Compound & Symmetry & System & Method & Remark & Result & experimental value \\
\hline
C54-titanium disilicide & - & Nb_Ti center, 25% Nb doping & revTPSS & - & near-Fermi-level density of states (DOS, window half-width ≈ 0.4 eV) 0.288 states/eV per atom & - \\
GaAlP2 & Cm & - & PBEsol & - & volume 20 Å³/atom & - \\
Si7C & P-43m & neutral H interstitial, 32-atom cell & PBE+D2 & doubtful & near-Fermi-level density of states (DOS, window half-width ≈ 0.4 eV) 0.149 states/eV per atom & - \\
Sb2S3 & C2/m & - & PBE+D3(BJ) & - & volume 24 Å³/atom & Sb2S3 (Pnma): volume = 24.22 Å³/atom (128 K, diffraction) \\
Cl1 Cr1 O4 Sr2 & Pbcm & Te_Cl center, 1 of 4 replaced & r²SCAN & doubtful: it includes the strain energy of another functional's geometry & substitution energy E_sub 3.4 eV & - \\
Cs2 F6 Fe1 Na1 (110) surface & Fm-3m & t_film = 9.2 Å & PBEsol & - & surface energy σ 0.4 J/m2 & - \\
Al1 N4 Y3 & R-3m & C_N center (next to 6 Y), 1 of 16 replaced & MACE-MPA-0+D3(BJ) (machine-learned potential) & - & substitution energy E_sub 3.9 eV & - \\
Ti4Al2BC & P-3m1 & N substituting for C, 1 in 4 & MACE-MPA-0 (machine-learned potential) & - & substitution energy E_sub -1.8 eV & - \\